DFT results

1. NbV2As in No. 63, at the lattice parameters of NbV2P: PBEsol+DMFT largest long-lived d-shell local moment in the paramagnetic state 0.173 μ_B, maximum short-time (τ = 0) d-shell moment 1.855 μ_B, ratio of the quasiparticle effective mass to the band mass 1.242
2. rock-salt GaP: MN12-SX calculated band-gap energy 0.00 eV; vs experimental value: GaP (F-43m): band gap 2.24 eV (p-type)
3. Li4ZrS4 in No. 121: HSE06 hybrid DFT calculated direct band gap 4.287 eV, median of the energy distribution of optical transitions 7.028 eV
4. In3AlP3Bi in No. 6: PET-OMAD-S (machine-learned potential) E_f -0.12 eV/atom
5. MnGaB in No. 65: PBEsol+SOC density of states N(E) averaged over approximately E_F ± 0.2 eV 0.480 states/eV per atom
6. NiPtPdSi3 in P4mm, at 20 GPa: r2SCAN meta-GGA density of states N(E) averaged over approximately E_F ± 0.2 eV 0.233 states/eV per atom
7. Cd2HgZnS4 in No. 6: DFT (PBEsol) calculated band-gap energy 0.71 eV
8. InBN2 in No. 160: QSGW calculated direct band gap 2.482 eV
9. Ba2CoZnO2S2 in No. 156: DFT (PBEsol) strong-absorption edge at α = 10 × 10⁴ cm⁻¹ 2.702 eV, reflectance at 589 nm 17.45 %, optical constant n at 589 nm 2.419, k at 589 nm 0.179, optical constant n at 193 nm 2.386, k at 193 nm 1.347
10. Ta2W2Co in No. 139, at the lattice parameters of Ta2W2Ru: r2SCAN meta-GGA net magnetization 0.35 Bohr magnetons per atom
11. TiTaCo4Ni2 in Pmm2: DFT (PBEsol) net magnetization 0.28 Bohr magnetons per atom
12. CuCoPtPd in Pmmm: r²SCAN-L (remark: doubtful) average v_F 3.180 10⁵ m/s
13. Co5Al in No. 123, at the lattice parameters of Pt5Al: HSE06 hybrid DFT density of states N(E) averaged over approximately E_F ± 0.2 eV 0.192 states/eV per atom, spin polarisation in the vicinity of the Fermi level 41.89 %, maximum local spin moment 2.344 μ_B
14. CuIn2S4 in No. 82: DFT (PBEsol) calculated band-gap energy 0.00 eV
15. PbGeSi3 in No. 12, at the lattice parameters of SnGeSi3: DFT (PBEsol) density of states N(E) averaged over approximately E_F ± 0.2 eV 0.053 states/eV per atom
16. MgPb3Se3Te in Pmm2: r2SCAN meta-GGA unit-cell parameter a 4.272 angstrom, unit-cell edge length b 6.210 angstrom, unit-cell edge length c 8.688 angstrom, mass density 7.280 g/cm3, average nearest-neighbour interatomic distance 2.963 angstrom
17. Ti6RuTeSe in No. 190: HSE06 hybrid DFT (remark: doubtful: it includes the strain energy of another functional's geometry) relative energy vs. P-6 ordering 19.04 meV/atom
18. Ba2BiSbO6 in No. 148, ε_biax = -0.5% in the (0001) plane: GW (G₀W₀@HSE06) strong-absorption edge at α = 10 × 10⁴ cm⁻¹ 4.553 eV, reflectance at 589 nm 13.04 %, optical constant n at 589 nm 2.130, k at 589 nm 0.000, optical constant n at 193 nm 2.515, k at 193 nm 1.044
19. AgNCO in P21/m, at 1.5 GPa: rev-vdW-DF2 (remark: doubtful) m_e* 2.04 m_e
20. V2MnPd9 in No. 123: DFT (PBEsol) mean atomic volume 14.2 Å³ per atom
21. In2ZrBr2I4 in No. 12: HSE06 hybrid DFT (remark: doubtful) orientationally averaged effective hole mass (harmonic average) 0.831 m_e
22. Mn2AlB2 MAB phase, ε_biax = +2.4% in the (100) plane: r2SCAN meta-GGA calculated band-gap energy 0.00 eV; vs experimental value: unstrained Mn2AlB2 (Cmmm): band gap 0 eV (metallic, no gap)
23. C20H16Br2 in P-1, at 4.5 GPa: r²SCAN+D3(BJ) m_e* 1.12 m_e
24. A15 Nb3Ir, ε_biax = +2.4% in the (111) plane: HSE06 hybrid DFT density of states N(E) averaged over approximately E_F ± 0.2 eV 0.299 states/eV per atom
25. CS2 in No. 136, external pressure of 2 GPa: HSE06+D3 min. optical phonon freq. at Γ (imag. as negative) 63.30 cm^-1
26. Cs2VBr4I2 in I4/mmm: r²SCAN-L (remark: doubtful: it includes the strain energy of another functional's geometry) E_f -1.47 eV/atom
27. TiIrO4 in No. 109: r2SCAN meta-GGA calculated band-gap energy 0.00 eV
28. FeRh4ZnCd2 in No. 123, at the lattice parameters of FeRh4ZnIn2: PBEsol+DMFT largest long-lived d-shell local moment in the paramagnetic state 2.987 μ_B, maximum short-time (τ = 0) d-shell moment 3.120 μ_B
29. Ti3MnPd4 in No. 123, ε_biax = -2.4% in the (001) plane: SG4 density of states N(E) averaged over approximately E_F ± 0.2 eV 0.643 states/eV per atom, E_strain 7.862 meV/atom, average in-plane normal stress (+ tensile, − compressive) -3.181 GPa
30. Sc3Cu2Zn in No. 123: DFT (PBEsol) compression modulus 93 GPa
31. Cr2AgSe4 in No. 227, all spins aligned parallel: BEEF-vdW calculated band-gap energy 0.00 eV
32. CdSr2IrO5 in No. 71: vdW-DF2 density of states N(E) averaged over approximately E_F ± 0.2 eV 0.464 states/eV per atom